First-principles data

In4S3Se3 [R32, rhombohedral] (ε_biax = -2.4% in the (10-10) plane) was studied in PET-MAD-S 1.6 (machine-learned potential), where its mean atomic volume equals 23.5 Å3/atom.
AgAlSSe [Cc] was studied in mBJ, where its directionally averaged hole effective mass (harmonic mean) equals 0.879 m_0.
Within DFT (PBEsol), In2Ga3AlN6 [Cm, monoclinic] (ε_biax = +1.5% in the (001) plane) is found to have a first-shell Ga bond distance (max.) of 2.033 Å and a perpendicular strain ε_⊥ along the (001) normal of -1.206 %.
Within DFT (PBEsol), Zr2AgC [P63/mmc, hexagonal] (ε_biax = +1% in the (0001) plane) is found to have a mean atomic volume of 17.0 Å3/atom.
Within PBE+U, Ca2CoMoO6 [I4/m] is found to have a formation energy of -2.50 eV atom⁻¹.
Ge2Si3O10 [C2] (-0.5% biaxial strain in the (001) plane) was studied in DFT (PBE), where its first-shell Si bond distance (max.) equals 1.640 Å.
RhNiCu [Fmm2] was studied in PET-OMat-S (machine-learned potential), where its wavenumber of the lowest-lying optical phonon at the Brillouin zone centre (negative if imaginary) equals -91.99 1/cm.
Within WC, AuAlSn2 [P-3m1, trigonal] is found to have a mean atomic volume of 23.1 Å3/atom.
InGaPAs [P3m1] was studied in PET-MAD-S 1.6 (machine-learned potential) (remark: without LO-TO splitting), where its maximum zone-center phonon frequency (no LO-TO splitting) equals 316 1/cm.
W3SnSSe7 [P3m1] (-0.8% biaxial strain in the (0001) plane) was studied in GFN1-xTB (tight binding) (remark: doubtful: it relaxed to a cell whose proportions differ from the given one's by over 8%), where its mean atomic volume equals 18.6 Å3/atom.
MnFeSe2 [P-4m2, tetragonal] (ε_biax = -1.2% in the (001) plane) was studied in rev-vdW-DF2, where its unit-cell parameter a equals 3.499 Å, its c lattice constant equals 5.832 Å, its density ρ equals 6.251 g cm⁻³, its mean nearest-neighbour distance equals 2.376 Å, its minimum distance from Fe to its nearest neighbors equals 2.376 Å and its first-shell Fe bond distance (max.) equals 2.474 Å.
Within WC, Na2Nb2O3Se3 [R3, rhombohedral] is found to have a calculated energy gap of 0.60 eV.
Within DFT (PBE), Pb2Sn2SeSTe2 [Pm] (-0.5% biaxial strain in the (001) plane) is found to have a strain energy of 0.323 meV per atom and a half-trace of the in-plane stress tensor (compression negative) of -0.324 GPa.
Ca3Hf3Al2C2 [P-4m2, tetragonal] (uniaxial strain ∥ [110]: +0.5%) was studied in MACE-MPA-0 (machine-learned potential), where its mean atomic volume equals 20.3 Å3/atom.
Within DFT-LDA, Al2NP [R3m, rhombohedral] (remark: without LO-TO splitting) is found to have a maximum zone-center phonon frequency (no LO-TO splitting) of 655 1/cm.
In2GaAlO6 [P-6m2, hexagonal] (ε_biax = +1.2% in the (0001) plane) was studied in DFT (PBEsol), where its mean atomic volume equals 11.4 Å3/atom.
Within DFT (PBEsol), HfGe2SiO8 [Pmmm, orthorhombic] (uniaxially strained by +1.5% along [001], zero transverse strain) is found to have a directionally averaged hole effective mass (harmonic mean) of 1.799 m_0 and a uniaxial tensile stress (negative in compression) of 7.290 GPa.
Within PBE+D3(BJ), TaMoS4 [Cm] is found to have a minimum distance from Mo to its nearest neighbors of 2.415 Å and a first-shell Mo bond distance (max.) of 2.420 Å.
SnSi3 [Fmm2, orthorhombic] (ε_biax = +1.5% in the (010) plane) was studied in GFN1-xTB (tight binding), where its strain energy equals 3.816 meV per atom and its half-trace of the in-plane stress tensor (compression negative) equals 1.594 GPa.
Within DFT (PBEsol), Hf3Ti3CN5 [P2/m, monoclinic] is found to have a mean bond length between the Ti site and its 6 nearest neighbours of 2.172 Å.
Within DFT (PBEsol), pyrochlore Cd2Ta2O7 is found to have a bulk modulus K of 167 GPa.
B3Sb2As [Imm2, orthorhombic] (+1.5% (001) biaxial strain, out-of-plane dimension fixed) was studied in DFT (PBEsol), where its mean nearest-neighbour distance equals 2.157 Å, its minimum distance from B to its nearest neighbors equals 2.087 Å and its first-shell B bond distance (max.) equals 2.291 Å.
Cr3Nb3C4 [P-3m1, trigonal] (at 5 GPa) was studied in DFT (PBE), where its DOS near E_F (about ±0.2 eV) equals 0.936 states/eV per atom.
NbMoS4 [Pmma, orthorhombic] (at 2 GPa) was studied in PBE+D3(BJ), where its unit-cell parameter a equals 11.62 Å, its b equals 3.213 Å, its c lattice constant equals 5.568 Å, its density ρ equals 5.065 g cm⁻³, its mean nearest-neighbour distance equals 2.411 Å and its mean bond length between the Nb site and its 6 nearest neighbours equals 2.440 Å.
FeB-type HfSi [Pnma, orthorhombic] was studied in DFT (PBEsol), where its DOS near E_F (about ±0.2 eV) equals 0.222 states/eV per atom.
Within DFT (PBEsol), HfZrN2 [P4/mmm] (+3% biaxial strain in the (001) plane) is found to have a perpendicular strain ε_⊥ along the (001) normal of -1.026 %.
Experimentally, LaTe (Fm-3m) has a volume of 32.91 Å³/atom (diffraction). rock-salt LaTe [Fm-3m] was studied in DFT-LDA, where its mean atomic volume equals 32.3 Å3/atom.
TiSi2O6 [C222, orthorhombic] (uniaxial strain ∥ [100]: -2%) was studied in rigid-ion Morse (force field), where its strain energy equals 2.188 meV per atom and its uniaxial tensile stress (negative in compression) equals -2.242 GPa.
HgSnSe3 [P3m1, trigonal] (uniaxial strain ∥ [11-20]: +2.4%) was studied in PBEsol+D3(BJ), where its DOS near E_F (about ±0.2 eV) equals 0.506 states/eV per atom.
When unstrained CaRh2O4 (Pnma) is measured, the volume is 10.48 Å³/atom (diffraction). Within DFT (PBE), CaRh2O4 [Fd-3m] (+1.5% uniaxial strain along [111]) is found to have a mean atomic volume of 13.0 Å3/atom.
Within PET-MAD-S 1.6+D3(BJ) (machine-learned potential), In3GaTeSe3 [P3m1, trigonal] (uniaxial strain ∥ [0001]: -2%) is found to have a mean atomic volume of 29.2 Å3/atom.
Within r2SCAN meta-GGA, Hf3C2 [P63/mmc, hexagonal] (at 1.5 GPa) is found to have a calculated energy gap of 0.00 eV.